First-principles data

DFT (PBEsol) run on zinc-blende ZnS, biaxial ε_∥ = +1.5%, (001) plane finished: density = 4.179 g/cm^3, average distance from each atom to its closest neighbor = 2.326 angstrom, shortest S–neighbor distance in the first coordination shell = 2.326 angstrom, distance from sulfur to the furthest atom in its first coordination sphere = 2.326 angstrom [experiment: unstrained ZnS (sphalerite, F-43m): density 4.09 g/cm³]
DFT (PBEsol) run on Ir3Pt (Pm-3m) finished: density = 22.45 g/cm^3, average distance from each atom to its closest neighbor = 2.723 angstrom, length of lattice vector a = 3.850 angstrom, mean interatomic distance between platinum and its 12 nearest neighbouring atoms = 2.723 angstrom, mean interatomic distance between iridium and its 12 nearest neighbouring atoms = 2.723 angstrom
DFT (PBEsol) run on Ga₂PSb (R3̄m) finished: density = 6.162 g/cm^3, average distance from each atom to its closest neighbor = 2.623 angstrom, length of lattice vector a = 3.673 angstrom, c lattice constant = 20.22 angstrom, average Ga-site bond length (6 nearest neighbors) = 2.720 angstrom
DFT (PBEsol) run on hafnium titanium nitride (Hf₃TiN₄) (P6̄m2) finished: density = 12.15 g/cm^3, average distance from each atom to its closest neighbor = 2.211 angstrom, length of lattice vector a = 3.081 angstrom, c lattice constant = 10.63 angstrom, average Ti-site bond length (6 nearest neighbors) = 2.176 angstrom
DFT (PBEsol) run on half-Heusler MgPdSb finished: density = 6.814 g/cm^3, average distance from each atom to its closest neighbor = 2.714 angstrom, length of lattice vector a = 6.267 angstrom, average Pd-site bond length (8 nearest neighbors) = 2.714 angstrom [experiment: a = 6.284 Å (polycrystal, powder XRD)]
DFT (PBEsol) run on zirconium titanium nitride (ZrTiN₂) (P4/mmm) finished: density = 6.479 g/cm^3, average distance from each atom to its closest neighbor = 2.200 angstrom, mean interatomic distance between titanium and its 6 nearest neighbouring atoms = 2.204 angstrom, mean interatomic distance between zirconium and its 6 nearest neighbouring atoms = 2.204 angstrom
DFT (PBEsol) run on sodium gallium telluride (NaGaTe₂) (I4̄2d) finished: density = 4.367 g/cm^3, average distance from each atom to its closest neighbor = 2.737 angstrom, length of lattice vector a = 7.176 angstrom, c lattice constant = 10.28 angstrom, average Na-site bond length (4 nearest neighbors) = 3.107 angstrom
DFT (PBEsol) run on Laves phase RbBi₂ finished: density = 7.818 g/cm^3, average distance from each atom to its closest neighbor = 3.549 angstrom, length of lattice vector a = 9.493 angstrom, average Rb-site bond length (16 nearest neighbors) = 3.979 angstrom [experiment: a = 9.609 Å (C15)]